Calculated properties

Cu1 Fe1 (P4/mmm) by DFT (LDA) -> local orbital moment on the most magnetic species 0.069 μB
ordered PbHg3Se2Te1.5S0.5 (Fmm2), at the lattice parameters of Pb2Cd6Se4Te3S by DFT-r2SCAN -> computed minimum direct band gap 0.534 eV
titanium(IV) selenide (P63/mmc) by r²SCAN+rVV10 -> cell volume per atom 22 Å^3/atom [experimental value: TiSe2 (P-3m1): volume = 21.60 Å³/atom (diffraction)]
Au1 Hf1 Ir1 (Cmcm) by DFT-PBEsol -> bulk modulus K 204 GPa
Au1 Ni1 S2 (P2/c) by DFT-PBEsol -> enthalpy of formation -0.2 eV per atom
Cr1 Rh3 (Pm-3m), moments at tetrahedral angles by DFT-PBEsol -> cell volume per atom 13 Å^3/atom
ordered Mg0.5Zn0.5S (P1), atomic ordering with P1 symmetry by DFT-HSE06 -> enthalpy of formation -1.2 eV per atom
Pt4 Sb4 Zr3 (I-42m) by TASK (remark: doubtful) -> hole effective mass (harmonic mean over directions) 0.465 m_e
Co2 Ni3 (Cmmm), at the lattice parameters of Rh3Co2 by DFT-HSE06 (remark: doubtful: the cell isn't fully relaxed) -> mean density of states in a window of roughly ±0.2 eV centred on EF 0.317 states/eV per atom, spin polarization around the Fermi energy -31.67 %, maximum site-projected spin moment 2.220 μB
Ag1 C2 Li1 (P-6m2), -1.5% (0001) biaxial strain by DFT-HSE06 -> lattice parameter a 3.772 Å, c-axis lattice parameter 5.332 Å, calculated density 3.509 g/cm3, avg. NN distance rNN 1.696 Å, minimum first-shell coordination distance d_min of Ag 2.048 Å, longest Ag bond length in the first coordination shell 2.048 Å
Y3InTe6 (R3m), on the lattice of Bi3InTe6 by BLYP -> computed minimum direct band gap 0.968 eV
C7H8Se (P21), pressurized to 0.5 GPa by r²SCAN+D3(BJ)+SOC -> computed energy band gap 3.3 eV
Hg3 Se2 Te1 (Cmc21), ε_[001] = -1%, uniaxial by GAM -> energy relative to the unstrained structure 0.595 meV atom⁻¹, stress along the uniaxial loading direction (positive for tension) -0.475 GPa
N1 Nb1 O2 Sr1 (Ima2) by revPBE0 -> cell volume per atom 14 Å^3/atom
Ag1 Ba1 Fe1 Na1 O8 V2 (P3m1) by vdW-DF-cx (remark: doubtful: a missing or small moment may come from starting with too little spin, or none) -> computed energy band gap 0.7 eV
Bi1 Pb1 Rb1 (P63mc) by DFT-HSE06 -> computed minimum direct band gap 0.559 eV